## Ag2K5Se2Cl3 (No. 164)
HSE results
theoretical energy band gap: 1.42 eV

## LiVO3 (Pnma)
HSE results
theoretical energy band gap: 4.63 eV
lab value: LiVO3 (C2/c): band gap 3.1 eV (powder, 295 K, diffuse reflectance)

## potassium hexafluorobromate (No. 148)
PBE0 results
theoretical energy band gap: 6.32 eV

## RbSbF6 (Fm-3m)
GW (G₀W₀@r2SCAN) results
theoretical energy band gap: 11.45 eV